Simulation summary

tetragonal indium germanate [P43212], on the lattice of Y2Ge2O7 by GGA-PBEsol (remark: doubtful) → mean high-frequency relative permittivity 4.605, long-wavelength refractive index n∞ averaged over polarisation directions 2.146
3C-SiC [F-43m] by GGA-PBEsol → mean high-frequency relative permittivity 7.041, long-wavelength refractive index n∞ averaged over polarisation directions 2.654, linear birefringence (e-ray index minus o-ray index) 0.000 [measured: electronic permittivity = 6.52, refractive index = 2.7 (3C, at 500 nm); SiC (α (4H or 6H)): size of the birefringence = 0.043 (single crystal, at 589 nm)]